AlGaInP3 in P3m1 | HSEsol | theoretical min. direct gap: 1.934 eV
MgS in P6_3mc | B3LYP | theoretical min. direct gap: 5.009 eV
BiBrS, free-standing 2D crystal | DFT-PBEsol | theoretical min. direct gap: 1.872 eV
C6Si5Sn in P3m1 | revPBE | theoretical min. direct gap: 2.590 eV
MgO2Zn in Cmmm | DFT-HSE06 | theoretical min. direct gap: 3.645 eV; vs experiment: MgO2Zn (alloy, P63mc): band gap = 4.5 eV (film)
InAlMgO4 in R3m, +1.5% shear strain between [11-20] and [0001] | HSE06+D4 | theoretical min. direct gap: 4.258 eV
B3PSb2 in P3m1 | DFT-HSE06 | theoretical min. direct gap: 1.707 eV
rhombohedral InSe, at 4.5 GPa | PBE+D3(BJ) | theoretical min. direct gap: 0.582 eV; vs experiment: InSe (rhombohedral, R3m) at ambient pressure: smallest direct gap = 1.35 eV
O6Sr2TiZr in I4/m | PBE+U | theoretical min. direct gap: 2.837 eV
HfO2 in Pca2_1 | DFT-r2SCAN | theoretical min. direct gap: 5.095 eV; vs experiment: HfO2 (phase not stated): smallest direct gap = 5.9 eV
AlInN3Sc in P3m1, -1% biaxial strain in the (0001) plane | r²SCANh | theoretical min. direct gap: 3.380 eV
YAH (AlO3Y) | AM05 | theoretical min. direct gap: 4.058 eV
STeTi, free-standing 2D crystal, on the lattice of HfSTe | DFT-HSE06 (remark: doubtful: the gap is so narrow that the bands may be crossed or inverted) | theoretical min. direct gap: 0.357 eV
BaCaO6Ti2 in I-42m | MS2 | theoretical min. direct gap: 2.358 eV
GeS2Sb2Te2 in R3m, +3% biaxial strain in the (0001) plane, other dimensions held | DFT-HSE06 | theoretical min. direct gap: 0.816 eV
CdI2-type HfS2, +2% uniaxial strain along [1-100] | LDA (VWN) | theoretical min. direct gap: 1.525 eV
4H-Si | GW (G₀W₀@PBE) | theoretical min. direct gap: 1.828 eV; vs experiment: Si (Fd-3m): smallest direct gap = 3.29 eV (at 300 K, by electroreflectance, on a single crystal)
HfSiC2 in R3m, +1.5% biaxial strain in the (0001) plane | HSE06@PBE | theoretical min. direct gap: 2.205 eV
AsCl3 in P212121, -3% uniaxial strain along [001] | rVV10 | theoretical min. direct gap: 4.072 eV
O8SiWY2 in I-4 | DFT-PBEsol | theoretical min. direct gap: 3.027 eV
CsNiCl3-type Br3CdCs, +1% uniaxial strain along [11-20] | r²SCAN+D3(BJ) | theoretical min. direct gap: 3.514 eV; vs experiment: unstrained Br3CdCs (P63/mmc): optical gap = 4.1 eV (experimental value quoted from earlier work)
BeZnSe2 in R3m | DFT-PBE | theoretical min. direct gap: 2.158 eV
O6Si2Ti in C2/c | DFT-PBEsol | theoretical min. direct gap: 3.502 eV
Ge3Si in P-3m1 | B3LYP | theoretical min. direct gap: 1.457 eV
AsFPt, free-standing 2D crystal | DFT-HSE06 | theoretical min. direct gap: 3.046 eV
AsBiSeTe2, free-standing 2D crystal | DFT-r2SCAN | theoretical min. direct gap: 0.986 eV
CdO4Zn3 in P3m1, +1.5% uniaxial strain along [0001] | GLLB-SC | theoretical min. direct gap: 1.382 eV; vs experiment: CdO4Zn3 (alloy, P63mc): band gap = 2.46 eV (film, near-band-edge luminescence)
zinc blende SZn in F-43m | DFT-PBEsol | theoretical min. direct gap: 2.074 eV; vs experiment: band gap = 3.54 eV (zincblende, 300 K, direct)
AlGaIn2O6 in Cm, +3% biaxial strain in the (001) plane, other dimensions held | DFT-PBE | theoretical min. direct gap: 1.204 eV
CLYC (Cl6Cs2LiY), -2.4% uniaxial strain along [001] | DFT-PBE | theoretical min. direct gap: 4.921 eV; vs experiment: unstrained Cl6Cs2LiY (Fm-3m): band gap = 7.5 eV (estimate from optical spectroscopy)
Ca2PI in R-3m, +2.4% uniaxial strain along [11-20], other dimensions held | HSE06@PBE | theoretical min. direct gap: 2.933 eV
3C-SiC in F-43m | HSE03 | theoretical min. direct gap: 5.471 eV; vs experiment: smallest direct gap = 6.0 eV (cubic, 300 K)